HSE06 run on Sc₂O₂S in P6₃/mmc, No. 194 finished: electronic contribution to the dielectric constant = 5.35, refractive index = 2.31, birefringence magnitude = 0.009, reflectivity below the band gap = 0.157, clamped-ion polarisability = 9.56 Å³ per formula unit
HSE06 run on MgZnNiTi₃O₉ in P3, No. 143 finished: electronic contribution to the dielectric constant = 4.69, refractive index = 2.17, birefringence magnitude = 0.192, reflectivity below the band gap = 0.136, clamped-ion polarisability = 20.2 Å³ per formula unit
HSE06 run on SrV₂O₆ in C2/c, No. 15 finished: electronic contribution to the dielectric constant = 2.98, refractive index = 1.73, birefringence magnitude = 0.163, reflectivity below the band gap = 0.071, clamped-ion polarisability = 15.1 Å³ per formula unit
r²SCAN and r²SCAN+rVV10 run on SrLaCuTe2S in Cmcm finished: electronic contribution to the dielectric constant = 7.86, ionic dielectric constant = 8.96, refractive index = 2.80, birefringence magnitude = 0.055, reflectivity below the band gap = 0.225, clamped-ion polarisability = 27.8 Å³ per formula unit
r2SCAN run on ScGeTaO₆ in P4₂nm, No. 102 finished: electronic contribution to the dielectric constant = 4.60, ionic dielectric constant = 19.2, refractive index = 2.15, birefringence magnitude = 0.110, reflectivity below the band gap = 0.133, clamped-ion polarisability = 12.9 Å³ per formula unit
HSE06 run on Ag₃PO₄ in I4̄2m, No. 121 finished: electronic contribution to the dielectric constant = 3.50, refractive index = 1.87, birefringence magnitude = 0.006, reflectivity below the band gap = 0.092, clamped-ion polarisability = 12.4 Å³ per formula unit; vs expt.: Ag3PO4 (P-43n): refractive index 1.975 (powder, at 589 nm, grain immersion in index oils)
HSE06 run on Ca₄Hf₄O₁₁ in Pm, No. 6 finished: electronic contribution to the dielectric constant = 4.71, refractive index = 2.17, birefringence magnitude = 0.045, reflectivity below the band gap = 0.136, clamped-ion polarisability = 33.6 Å³ per formula unit
r2SCAN run on La₄N₂S₃ in Pnnm, No. 58 finished: electronic contribution to the dielectric constant = 6.32, ionic dielectric constant = 13.0, refractive index = 2.51, birefringence magnitude = 0.056, reflectivity below the band gap = 0.186, clamped-ion polarisability = 32.8 Å³ per formula unit
HSE06 run on Sr₂SiTe₂Se₂ in P2₁/m, No. 11 finished: electronic contribution to the dielectric constant = 5.97, refractive index = 2.44, birefringence magnitude = 0.092, reflectivity below the band gap = 0.176, clamped-ion polarisability = 31.5 Å³ per formula unit
HSE06 run on YNbRh₂Bi₂ in Pmn2₁, No. 31 finished: electronic contribution to the dielectric constant = 17.8, refractive index = 4.21, birefringence magnitude = 0.026, reflectivity below the band gap = 0.380, clamped-ion polarisability = 27.1 Å³ per formula unit
r2SCAN run on ilmenite-type MgSiO₃ finished: electronic contribution to the dielectric constant = 3.00, ionic dielectric constant = 6.25, refractive index = 1.73, birefringence magnitude = 0.029, reflectivity below the band gap = 0.072, clamped-ion polarisability = 4.18 Å³ per formula unit; vs expt.: MgSiO3 (Pbca): electronic permittivity 2.76 (along a, 60 K, polarised infrared reflectance); MgSiO3 (clinoenstatite): refractive index 1.66 (at 589 nm, single value); MgSiO3 (enstatite, Pbca): size of the birefringence 0.01 (at 589 nm)
HSE06 run on Heusler Ru₂TiSn in Fm3̄m, No. 225 finished: electronic contribution to the dielectric constant = 24.0, refractive index = 4.90, birefringence magnitude = 0.000, reflectivity below the band gap = 0.437, clamped-ion polarisability = 12.9 Å³ per formula unit
HSE06 run on HfSnMoO6 in P42nm finished: electronic contribution to the dielectric constant = 4.77, refractive index = 2.18, birefringence magnitude = 0.115, reflectivity below the band gap = 0.138, clamped-ion polarisability = 14.5 Å³ per formula unit
r2SCAN run on Sr₇Zr(BO₃)₆ in R3̄, No. 148 finished: electronic contribution to the dielectric constant = 3.00, ionic dielectric constant = 7.83, refractive index = 1.73, birefringence magnitude = 0.026, reflectivity below the band gap = 0.072, clamped-ion polarisability = 40.7 Å³ per formula unit
HSE06 run on AgMgVO₄ in I4̄, No. 82 finished: electronic contribution to the dielectric constant = 3.17, refractive index = 1.78, birefringence magnitude = 0.071, reflectivity below the band gap = 0.079, clamped-ion polarisability = 10.8 Å³ per formula unit
HSE06 run on gamma-SeO2 in Pmc21 finished: electronic contribution to the dielectric constant = 3.78, refractive index = 1.94, birefringence magnitude = 0.315, reflectivity below the band gap = 0.103, clamped-ion polarisability = 4.79 Å³ per formula unit; vs expt.: SeO2 (P42/mbc): refractive index 1.76 (at 589 nm), size of the birefringence 0.03 (at 589 nm)
r²SCAN and r²SCAN+rVV10 run on MgBeTe₂ in P4̄m2, No. 115 finished: electronic contribution to the dielectric constant = 5.93, ionic dielectric constant = 2.26, refractive index = 2.44, birefringence magnitude = 0.006, reflectivity below the band gap = 0.175, clamped-ion polarisability = 16.4 Å³ per formula unit
r²SCAN+U and HSE06 run on InV3O8 in P1 finished: electronic contribution to the dielectric constant = 4.96, ionic dielectric constant = 10.3, refractive index = 2.23, birefringence magnitude = 0.186, reflectivity below the band gap = 0.145, clamped-ion polarisability = 20.2 Å³ per formula unit
r2SCAN run on KSb₄F₁₃ in I4̄, No. 82 finished: electronic contribution to the dielectric constant = 2.58, ionic dielectric constant = 12.8, refractive index = 1.61, birefringence magnitude = 0.006, reflectivity below the band gap = 0.054, clamped-ion polarisability = 24.0 Å³ per formula unit
r²SCAN+U and HSE06 run on Ba₄FeRuO₈ in Cmmm, No. 65 finished: electronic contribution to the dielectric constant = 4.96, ionic dielectric constant = 23.6, refractive index = 2.23, birefringence magnitude = 0.098, reflectivity below the band gap = 0.145, clamped-ion polarisability = 29.4 Å³ per formula unit
HSE06 run on Ag₅BiF₈ in I4̄m2, No. 119 finished: electronic contribution to the dielectric constant = 3.31, refractive index = 1.82, birefringence magnitude = 0.054, reflectivity below the band gap = 0.085, clamped-ion polarisability = 21.6 Å³ per formula unit
r²SCAN and r²SCAN+rVV10 run on Ag₄ZrSe₄ in I4̄2m, No. 121 finished: electronic contribution to the dielectric constant = 6.95, ionic dielectric constant = 1.64, refractive index = 2.64, birefringence magnitude = 0.044, reflectivity below the band gap = 0.202, clamped-ion polarisability = 36.5 Å³ per formula unit
r2SCAN run on LaZn₃P₃ in P6₃/m, No. 176 (remark: has imaginary modes) finished: electronic contribution to the dielectric constant = 10.6, ionic dielectric constant = 9.70, refractive index = 3.26, birefringence magnitude = 0.195, reflectivity below the band gap = 0.282, clamped-ion polarisability = 28.7 Å³ per formula unit
HSE06 run on Fe₃Al₂Si₃O₁₂ in Cc, No. 9 finished: electronic contribution to the dielectric constant = 3.31, refractive index = 1.82, birefringence magnitude = 0.000, reflectivity below the band gap = 0.084, clamped-ion polarisability = 19.9 Å³ per formula unit; vs expt.: Fe3Al2Si3O12 (almandine, Ia-3d): refractive index 1.829 (at 589 nm)
r2SCAN run on Ti₃Ni₄Sb₄ in I4̄2m, No. 121 finished: electronic contribution to the dielectric constant = 20.0, ionic dielectric constant = 5.13, refractive index = 4.47, birefringence magnitude = 0.040, reflectivity below the band gap = 0.402, clamped-ion polarisability = 41.4 Å³ per formula unit
r2SCAN run on Sr6ScAl(BO3)6 in R-3 finished: electronic contribution to the dielectric constant = 3.07, ionic dielectric constant = 7.03, refractive index = 1.75, birefringence magnitude = 0.018, reflectivity below the band gap = 0.075, clamped-ion polarisability = 36.7 Å³ per formula unit
r2SCAN run on Hf₃O₃N₂ in Cmcm, No. 63 finished: electronic contribution to the dielectric constant = 5.01, ionic dielectric constant = 11.8, refractive index = 2.24, birefringence magnitude = 0.207, reflectivity below the band gap = 0.146, clamped-ion polarisability = 15.2 Å³ per formula unit
HSE06 run on Ca3SeO6 in R-3 finished: electronic contribution to the dielectric constant = 3.18, refractive index = 1.78, birefringence magnitude = 0.026, reflectivity below the band gap = 0.079, clamped-ion polarisability = 13.2 Å³ per formula unit
r2SCAN run on ScAlF₆ in Fm3̄m, No. 225 (remark: has imaginary modes) finished: electronic contribution to the dielectric constant = 2.00, refractive index = 1.41, birefringence magnitude = 0.000, reflectivity below the band gap = 0.029, clamped-ion polarisability = 6.61 Å³ per formula unit, wavenumber of the highest-lying longitudinal polar phonon = 751 cm^-1
r2SCAN run on La3O3S in R-3 finished: electronic contribution to the dielectric constant = 7.59, ionic dielectric constant = 11.3, refractive index = 2.76, birefringence magnitude = 0.190, reflectivity below the band gap = 0.218, clamped-ion polarisability = 24.2 Å³ per formula unit
HSE06 run on MgGaAlSe₄ in I4̄, No. 82 finished: electronic contribution to the dielectric constant = 5.38, refractive index = 2.32, birefringence magnitude = 0.041, reflectivity below the band gap = 0.158, clamped-ion polarisability = 24.9 Å³ per formula unit
r2SCAN run on Nb2Co2GaSb in I-42d finished: electronic contribution to the dielectric constant = 21.7, ionic dielectric constant = 12.0, refractive index = 4.66, birefringence magnitude = 0.005, reflectivity below the band gap = 0.418, clamped-ion polarisability = 20.5 Å³ per formula unit